DFT results

Q: What does WC give for SnPtO4 (P2/m)?
A: The Hill-averaged shear modulus GH is 78.95 GPa, the VRH Young's modulus is 206.5 GPa, the ν_VRH is 0.308, the vL (polycrystal) is 5.606 km/s and the speed of sound (shear waves, polycrystal) is 2.954 km/s.

Q: What does GGA-PBEsol give for Co4Ru3Al intermetallic (#8) (on the lattice of Co4Cu3Al)?
A: The N(E) within ~0.2 eV of EF is 1.184 states/eV per atom, the near-EF spin polarization is -14.46 % and the highest spin magnetic moment among all atomic sites is 1.192 μB.

Task: estimate the r²SCAN result for lutetium nickel silicide (LuNi3Si2) (#191).
Answer: a-axis length 5.079 Å, lattice constant c 3.586 Å, mass per unit volume 8.442 g/cc, average nearest-neighbor distance ⟨dNN⟩ 2.419 Å, shortest Lu–neighbor distance in the first coordination shell 2.932 Å and largest Lu–ligand distance in the first coordination shell 3.109 Å

Task: estimate the mBEEF result for BeAu2SiTe4 (#121).
Answer: formation enthalpy -0.16 eV/atom

Q: What does PET-OMat-S (machine-learned potential) give for NbIrGa5 intermetallic (#123) (remark: without LO-TO splitting)?
A: The maximum zone-center phonon frequency (no LO-TO splitting) is 237 cm^-1.

Q: What does SevenNet-l3i5 (machine-learned potential) give for Cd3ZnTe4 (R3m)?
A: The compression modulus is 36 GPa.

Task: estimate the MACE-MPA-0 (machine-learned potential) result for CuVAl intermetallic (#107).
Answer: compression modulus 149 GPa

Q: What does r2SCAN+D3(BJ) give for lanthanum tin bromide (La2SnBr2) (#164)?
A: The harmonic mean of the directional hole effective masses is 0.700 mₑ, the Hill-averaged shear modulus GH is 12.71 GPa, the VRH Young's modulus is 32.61 GPa, the elastic stiffness coefficient c11 is 62.65 GPa and the elastic stiffness coefficient c12 is 26.26 GPa.

Q: What does r²SCAN give for Y2O2Te (I4/mmm) (+1% biaxial strain in the (110) plane)?
A: The calculated smallest valence-to-conduction band gap at the same k-point is 2.698 eV.

Q: What does GFN1-xTB (tight binding) give for Ir7Sn intermetallic (#225)?
A: The cell volume per atom is 14.9 Å3/atom.

Task: estimate the GGA-PBEsol result for Cu3AgGa5 intermetallic (#119) (remark: doubtful).
Answer: N(E) within ~0.2 eV of EF 0.300 states/eV per atom

Q: What does PBEsol+DMFT give for FeCo2Ge4 (C2/m) (+0.8% biaxial strain in the (001) plane)?
A: The long-time d-shell moment in the paramagnet (maximum over sites) is 0.339 μB, the largest instantaneous d-shell magnetic moment is 1.666 μB and the quasiparticle mass enhancement factor m*/mb is 1.604.

Task: estimate the HSE result for terbium platinum arsenide (TbPtAs) (#216).
Answer: N(E) within ~0.2 eV of EF 0.009 states/eV per atom and highest spin magnetic moment among all atomic sites 5.934 μB

Q: What does PET-MAD-S 1.6 (machine-learned potential) give for Zr2GeC MAX phase (remark: without LO-TO splitting)?
A: The maximum zone-center phonon frequency (no LO-TO splitting) is 570 cm^-1.

Q: What does PET-OMat-S (machine-learned potential) give for indium gallium titanium antimonide (InGaTi5Sb7) (#160)?
A: The cell volume per atom is 25.8 Å3/atom.

Q: What does GGA-PBEsol give for WTa2 intermetallic (#2)?
A: The cell volume per atom is 16.9 Å3/atom.

Q: What does LDA (VWN) give for TiS2 (Pa-3) (remark: doubtful: it includes the strain energy of another functional's geometry)?
A: The energy relative to the C2/m phase is 100.7 meV per atom.

Q: What does evGW0@r2SCAN give for BiSbO2Se (#65)?
A: The calculated smallest valence-to-conduction band gap at the same k-point is 1.536 eV.

Q: What does HSE06+D3(BJ) give for Pd3TeSSe4 (P3m1)?
A: The calculated energy band gap is 0.00 eV.

Task: estimate the rev-vdW-DF2 result for SbF3 (antimony trifluoride) (#40).
Answer: onset energy of strong light absorption (abs. coeff. 10/μm) 4.756 eV, R at 589 nm 9.360 %, RI at 589 nm 1.882, optical constant k at λ = 589 nm 0.000, RI at 193 nm 1.833 and optical constant k at λ = 193 nm 0.821
As measured, SbF3 (Ama2) has a refractive index of 1.615 (powder, at 589 nm, middle principal value, grain immersion in white light).

Task: estimate the r²SCAN result for NbIr2Al5 intermetallic (#139).
Answer: compression modulus 169 GPa

Q: What does r²SCAN give for Cu4Al3 intermetallic (#12)?
A: The mass per unit volume is 6.206 g/cc, the average nearest-neighbor distance ⟨dNN⟩ is 2.537 Å, the a-axis length is 8.486 Å, the lattice parameter b is 2.757 Å, the lattice constant c is 7.679 Å and the cell angle beta (conventional cell) is 93.38 deg.
When Cu4Al3 (ζ) is measured, the density is 5.6 g/cm³.

Task: estimate the PET-MAD-S 1.6 (machine-learned potential) result for Cd5Se4Te (#160).
Answer: cell volume per atom 30.1 Å3/atom

Q: What does BEEF-vdW give for lanthanum nickel oxide (LaNi7O12) (#204) (at 3 GPa)?
A: The N(E) within ~0.4 eV of EF is 0.583 states/eV per atom, the near-EF spin polarization is -25.49 % and the highest spin magnetic moment among all atomic sites is 0.563 μB.

Q: What does HSE give for lead copper oxide (PbCu3O4) (#7)?
A: The calculated energy band gap is 0.00 eV.

Q: What does LAK give for BaBiO3 (barium bismuthate) (#221) (at 16 GPa)?
A: The N(E) within ~0.2 eV of EF is 0.135 states/eV per atom.

Q: What does GGA-PBEsol give for CsRbPtC2 (P3m1)?
A: The wavenumber of the lowest-lying optical phonon at the Brillouin zone centre (negative if imaginary) is 31.30 cm^-1.

Task: estimate the HSE result for tantalum niobium carbide (TaNbC2) (#187) (at 20 GPa).
Answer: cell volume per atom 10.4 Å3/atom

Task: estimate the TPSSh result for C8H20AuF6N4P (C2/m) (at 2 GPa) (remark: doubtful: the k-points may have missed a band edge, or a crossing of bands).
Answer: calculated smallest valence-to-conduction band gap at the same k-point 4.513 eV

Task: estimate the GGA-PBEsol result for BeZnSeTe (#17).
Answer: cell volume per atom 22.2 Å3/atom

Task: estimate the r²SCAN result for NiCu2Sn4 intermetallic (#166) (-3% biaxial strain in the (0001) plane).
Answer: a-axis length 4.081 Å, lattice constant c 27.46 Å, mass per unit volume 8.307 g/cc, average nearest-neighbor distance ⟨dNN⟩ 2.574 Å, shortest Ni–neighbor distance in the first coordination shell 2.520 Å and largest Ni–ligand distance in the first coordination shell 2.613 Å

Q: What does r2SCAN+SOC give for rock-salt GaAs (Fm-3m) (on the lattice of GaP)?
A: The N(E) within ~0.2 eV of EF is 0.439 states/eV per atom and the ⟨vF⟩ is 9.804 10⁵ m/s.